Sc3CrO6 in R-3 was studied in r²SCAN+U, where its calculated bandgap equals 3.26 eV.

Within HSE06 hybrid DFT, Cu2Ga2SeS3 in C2 is found to have a calculated bandgap of 1.93 eV. When CuGaS1.5Se0.5 (alloy, I-42d) is measured, the optical gap is 2.14 eV (absorption).

Within r2SCAN meta-GGA, Chevrel-phase Mo3S4 is found to have a compression modulus of 70 GPa.

Within r2SCAN meta-GGA, LiAgGa2S4 in Pc, no. 7 is found to have a mass per unit volume of 3.81 g/cm³, a decomposition energy ΔEd (compound minus competing phases) of 0 meV/atom and a cohesive energy per atom of 3.64 eV per atom.

Ag3GeP7 in P21/m was studied in HSE06 hybrid DFT, where its calculated direct gap Eg^dir equals 0.85 eV.

Within r2SCAN meta-GGA, η-Mn3N2 in I4/mmm is found to have a maximum local magnetic moment of 3.39 μ_B, a spontaneous magnetization of 0.00 T, a magnitude of the spin polarisation P at the Fermi energy of 0.00 % and a lowest energy among non-FM spin configurations, referenced to FM of -263 meV per magnetic atom. In experiments on Mn3N2 (I4/mmm), the ordered moment is 3.4 μB (for Mn, 11 K, neutron powder diffraction).

Ba4Ce2O7 in Cmce, no. 64 was studied in r2SCAN meta-GGA, where its mass per unit volume equals 5.69 g/cm³, its decomposition energy ΔEd (compound minus competing phases) equals 60 meV/atom and its cohesive energy per atom equals 5.83 eV per atom.

Within r²SCANh, TlBi7Ge6O24 in R3 is found to have an average volume per atom of 15.1 Å^3/atom.

Within r2SCAN meta-GGA, Ga3SiCN3 in Pmn21 is found to have a mass per unit volume of 5.45 g/cm³, a decomposition energy ΔEd (compound minus competing phases) of 77 meV/atom and a cohesive energy per atom of 4.95 eV per atom.

Within r2SCAN meta-GGA, Rb4TlBi(IO3)10 in C2, no. 5 is found to have a total magnetic moment per atom of 0.00 μB/atom.

Within RPBE, Ni2In-type Zr2Al (11-20) is found to have a RPBE adsorption energy of H of -1.069 eV.

Ag2SnSe3 in Cc, no. 9 was studied in r²SCAN+rVV10, where its average volume per atom equals 26.7 Å^3/atom.